Simulation summary

With HISS+SOC, we obtain for ordered NaLi₂P₀.₅Sb₀.₅ [Pmm2] a lowest zone-center optical phonon frequency (negative if imaginary) of 82.35 1/cm. With r2SCAN-L, we obtain for CdZr₂Au₃ [P4/mmm] a ΔHf of -0.41 eV per atom. Calculations on ScHf₄Ti [Amm2] with hybrid DFT (HSE06) yield an average volume per atom of 22.0 Å³ per atom. With DFT-PBEsol, we obtain for ordered Cs₀.₅Rb₀.₅Te [Pmc2₁] ((001) in-plane biaxial strain of -2%) a strain-induced change in total energy of 2.518 meV per atom and an average in-plane stress (tensile positive) of -0.530 GPa. Calculations on SrPdP [I4₁md] (-0.5% [100] uniaxial strain) with HSE12 yield a calculated electronic band gap of 0.00 eV. With rMS-RPBEl, we obtain for Zr₃HfCN₃ [Amm2] (remark: doubtful: it includes the strain energy of another functional's geometry) a ΔHf of -1.50 eV per atom. With DFT-PBEsol, we obtain for MgCu₂SnOSe₃ [Cm] an average volume per atom of 20.2 Å³ per atom. With MACE-MPA-0 (machine-learned potential), we obtain for Zn₂NiSi [P6₃/mmc] a ΔHf of -0.19 eV per atom. Calculations on MnCr₂SnO₆ [R3] with PBEsol+DMFT yield a largest paramagnetic-state d-shell local moment at long times of 4.828 μB and a maximum equal-time d-shell moment of 4.845 μB. In the lab, SbSeI (Pnma) shows a formation enthalpy of -77.31 kJ/mol (powder, 298 K, electromotive force). Calculations on SbSeI [P63mc] with PET-OMat-S+D3(BJ) (machine-learned potential) yield a ΔHf of -0.45 eV per atom. Calculations on Zr₂Al [I4/mcm] with PET-OMat-S (machine-learned potential) yield a lowest zone-center optical phonon frequency (negative if imaginary) of 79.45 1/cm. With MS1, we obtain for NaBe₄P₃ [R3̄m] a calculated electronic band gap of 1.29 eV. Experimentally, Ga2S3 (Cc) has a band gap of 3.4 eV. Calculations on digallium trisulfide [Imm2] with DFT (LDA) yield a calculated electronic band gap of 1.37 eV. Calculations on ScIrCu₆ [Fm3̄m] with PET-MAD-S 1.6 (machine-learned potential) yield a G_VRH of 61.72 GPa, a Young's modulus (Voigt–Reuss–Hill average) of 161.9 GPa, a C11 of 178.8 GPa, a C12 of 124.9 GPa, a C44 of 106.4 GPa and a Poisson's ratio (Voigt–Reuss–Hill average) of 0.311. Calculations on LiSnAs [P3m1] with rev-vdW-DF2 yield a lowest zone-center optical phonon frequency (negative if imaginary) of 157.0 1/cm. With rVV10, we obtain for BiSbOS2 [P4/nmm] (+3% biaxial strain in the (001) plane, other dimensions held) (remark: without LO-TO splitting) a highest phonon wavenumber at q = 0 (without LO–TO splitting) of 433 1/cm.